With HSE06, we obtain for CuCsO (I4/mmm, No. 139) a calculated direct gap E_g^dir of 2.48 eV, a calculated band gap with SOC of 2.48 eV, a volumetric mass density of 4.70 g/cc and an energy above the convex hull of competing phases of 6 meV/atom.
With HSE06, we obtain for arsenolite (As4O6) (Fd-3m) a calculated direct gap E_g^dir of 5.47 eV. Measurements on it find a band gap of 4.0 eV (senarmontite type).
With HSE06, we obtain for kesterite SnZnCuAgSe4 a calculated direct gap E_g^dir of 0.78 eV. As measured, SnZnCuAgSe4 (alloy, I-4) has a band gap of 1.12 eV (film).
Calculations on rock-salt KCl (Fm-3m) with HSE06 yield a calculated direct gap E_g^dir of 6.50 eV. Experimentally, KCl (Fm-3m) has a band gap of 8.5 eV (NaCl type).
Calculations on NbScO4 (Cmc2_1, No. 36) with HSE06 yield a calculated direct gap E_g^dir of 4.56 eV and a calculated band gap with SOC of 4.56 eV. Experimentally, NbScO4 (P2/c) has an optical gap of 4.8 eV (from a fit with excitons, not a Tauc plot, at room temperature, by diffuse reflectance, on a powder). Experimentally, NbScO4 (monoclinic wolframite-type, P2/c) has a band gap of 4.8 eV (powder, UV-vis diffuse reflectance).
With HSE06, we obtain for β-Mo2HfO8 a calculated direct gap E_g^dir of 4.45 eV.
With HSE06, we obtain for NaSrYWO6 (P21) a calculated direct gap E_g^dir of 4.51 eV and a calculated band gap with SOC of 4.40 eV.
With HSE06, we obtain for ZnTa2O6 (Imm2) a calculated direct gap E_g^dir of 4.54 eV, a calculated band gap with SOC of 4.42 eV, a volumetric mass density of 8.01 g/cc and an energy above the convex hull of competing phases of 43 meV/atom. Measurements on ZnTa2O6 (Pbcn) find a band gap of 4.36 eV.
Calculations on Ti3Ba3O8 (C2/m, No. 12) with HSE06 yield a calculated direct gap E_g^dir of 0.93 eV, a volumetric mass density of 5.78 g/cc and an energy above the convex hull of competing phases of 29 meV/atom.
Calculations on CrGa20Sc11O48 (P1, No. 1) with HSE06 yield a calculated direct gap E_g^dir of 4.46 eV.
With HSE06+D3, we obtain for CdIn4Sb4Se (Imm2) a calculated direct gap E_g^dir of 0.58 eV, a calculated band gap with SOC of 0.40 eV, a volumetric mass density of 5.85 g/cc and an energy above the convex hull of competing phases of 24 meV/atom.
With HSE06, we obtain for WMn3O6 (R3, No. 146) a calculated direct gap E_g^dir of 2.94 eV and a calculated band gap with SOC of 2.74 eV.
Calculations on Al2Ca3O6 (I4/mmm, No. 139) with HSE06 yield a calculated direct gap E_g^dir of 4.40 eV.
Calculations on wurtzite AlN with HSE06 yield a calculated direct gap E_g^dir of 5.62 eV. In experiments on AlN (P63mc), the band gap is 5.9 eV.
With r2SCAN, we obtain for double perovskite ReCa3O6 a calculated direct gap E_g^dir of 0.25 eV and a calculated band gap with SOC of 0.16 eV.
With HSE06, we obtain for Sn7Ti3O20 (Cmmm, No. 65) a calculated direct gap E_g^dir of 3.70 eV and a calculated band gap with SOC of 3.70 eV.
Calculations on Cr2Ba3S6 (R-3c, No. 167) with HSE06 yield a calculated direct gap E_g^dir of 2.18 eV and a calculated band gap with SOC of 2.08 eV.
Calculations on ZnMg2SeS2 (Cmc2_1, No. 36) with HSE06 yield a calculated direct gap E_g^dir of 3.81 eV and a calculated band gap with SOC of 3.74 eV.
With HSE06, we obtain for LiBiBr4 (C2/m) a calculated direct gap E_g^dir of 3.17 eV.
With HSE06, we obtain for Ta2Ca2O7 (P2_1, No. 4) a calculated direct gap E_g^dir of 4.89 eV and a calculated band gap with SOC of 4.83 eV.
Calculations on CrDy3O6 (R-3, No. 148) with HSE06 (remark: 4f levels left out) yield a calculated direct gap E_g^dir of 5.03 eV.
With HSE06, we obtain for langasite-type NbGa3Ba3Si2O14 a calculated direct gap E_g^dir of 5.31 eV and a calculated band gap with SOC of 5.20 eV.
With HSE06, we obtain for AuZnB4C16N16 (C2/m, No. 12) a calculated direct gap E_g^dir of 2.94 eV.
With HSE06, we obtain for AlNi3Li2O6 (C2, No. 5) a calculated direct gap E_g^dir of 2.17 eV.